formula  space group  system  theory  result  expt.
HfZr2N4  I-42d, #122  -  DFT-HSE06  calculated band gap 1.64 eV  -
HfSiO4  I41/amd  -  derived from the RPA on formation and cohesion (on r2SCAN's orbitals)  formation energy per O atom by the RPA -5.17 eV  -
Ba3Al2Ge2  Immm, #71  -  RPA on RPBE's orbitals, for r2SCAN's lowest face  surface energy by the RPA 0.41 J/m²  -
antimony pentaselenide (Sb2Se5)  Fdd2, #43  -  r2SCAN+rVV10  energy of formation -0.14 eV/atom  -
Gd5Y3O12  I2_12_12_1, #24  -  DFT-r2SCAN  energy of formation -3.78 eV/atom  -
YTh2Si2  P4/mbm, #127  (100)-oriented surface  DFT-r2SCAN  surface energy 1.34 J/m2  -
KZnAs  P6_3/mmc, #194  -  r2SCAN+rVV10  energy of formation -0.59 eV/atom  -
Si3As4  P-43m, #215  -  DFT-r2SCAN  shear modulus 46 GPa; Young's modulus 113 GPa  -
Na6(PO4)2·H2O  C2/c, #15  -  r2SCAN+rVV10  net moment 0.00 μB/atom  -
Sc5Sb3S  P63/mcm  -  DFT-r2SCAN  density 5.39 g/cm³; energy above competing phases 4 meV/atom; cohesive energy 4.69 eV/atom; states at Fermi level 0.618 per eV per atom  -
SrCu2Ga  R-3m  -  r2SCAN+rVV10  bulk modulus 63 GPa  -
rhombohedral BiAlO3  -  -  r2SCAN+rVV10  volume 11.0 Å³/atom  -
MnTiO3  Pnma  -  r2SCAN+U  bulk modulus 205 GPa  bulk modulus 227 GPa (perovskite, GdFeO3 type (MnTiO3 III), isothermal, compressibility)
MgCo2Mn2O8  Imm2, #44  -  r2SCAN+U  calculated least direct gap 2.10 eV  -
RbSrBr3  Cmcm  -  DFT-r2SCAN  density 3.68 g/cm³; energy above competing phases 6 meV/atom; cohesive energy 3.57 eV/atom  -
Ho2PdO4  Cmce  (311) surface  r2SCAN+rVV10  surface energy 1.59 J/m2  -
NaCuTiS3  Pnma  -  DFT-r2SCAN  energy of formation -1.25 eV/atom  -
AlVO3  R3c, #161  start: HSE06  spin-polarised G₀W₀@HSE06 (with r2SCAN+U's spin-orbit coupling added)  band gap by G0W0 from HSE06 with spin-orbit coupling 3.59 eV; splitting of the conduction edge between the spins by G0W0 from HSE06 with spin-orbit coupling 1.02 eV; margin from the conduction edge up to the lowest empty d level by G0W0 from HSE06 with spin-orbit coupling 0.00 eV  -
Ag2InGaTe2Se2  C2, #5  -  r2SCAN+rVV10  density 5.86 g/cm³; energy above competing phases 24 meV/atom; cohesive energy 3.20 eV/atom  -
potassium hexahydridoaluminate (K3AlH6)  P2_1/c, #14  -  DFT-r2SCAN  energy of formation -0.30 eV/atom  -
TiAsTe  Immm, #71  -  linear response in r2SCAN  electron-phonon coupling λ in r2SCAN 0.11  -
CaAg2Te2  P-3m1, #164  (10-11)-oriented surface  DFT-r2SCAN  ionization energy 4.78 eV  -
RbZn4P3  P4/mmm, #123  -  DFT-r2SCAN  electronic permittivity by r2SCAN 8.57  -
Th2RuSi3  Imm2, #44  -  DFT-r2SCAN  density 8.73 g/cm³; energy above competing phases 57 meV/atom; cohesive energy 6.17 eV/atom; states at Fermi level 0.45 per eV per atom  -
manganese tungstate (MnWO4)  P2/c, #13  -  r2SCAN+U+rVV10  largest atomic moment 4.16 μB; magnetisation 0.00 T; lead of parallel spins over the best other order -6 meV per magnetic atom  ordered moment 4.5 μB (wolframite, monoclinic P2/c, for Mn, 9 K, neutron diffraction)
CaPrNi2O6  P2_1/m, #11  -  DFT-r2SCAN  volume 10.6 Å³/atom  -
HfMoSb4  Cm, #8  -  PBE0  volume 22.6 Å³/atom  -
NiCoS4  P2_1/c, #14  -  PBEsol+DMFT at 600 K with a fixed double counting, paramagnetic  paramagnet's gap by DMFT 0.0 eV; mass enhancement by DMFT 2.17; electronic heat capacity coefficient γ by DMFT, per formula unit 25.9 mJ/(mol K²); largest instantaneous local moment along one axis by DMFT 1.49 μB; paramagnet's largest lasting local moment along one axis by DMFT 0.65 μB  -
Hf4AlC3  P6_3/mmc, #194  -  DFT-r2SCAN  net moment 0.00 μB/atom  -
KAlTe2  I4/mcm, #140  -  evGW0 from r2SCAN  least direct gap by evGW0 3.37 eV  -
silver hexafluoroarsenate (AgAsF6)  Fm-3m, #225  (210)-oriented surface  DFT-r2SCAN  surface energy 0.16 J/m2  -
rutile nickel fluoride  -  -  r2SCAN+DMFT at 600 K, paramagnetic  largest instantaneous local moment along one axis by DMFT 1.95 μB; paramagnet's largest lasting local moment along one axis by DMFT 1.94 μB; gap of the paramagnet by DMFT 8.0 eV  band gap 9.0 eV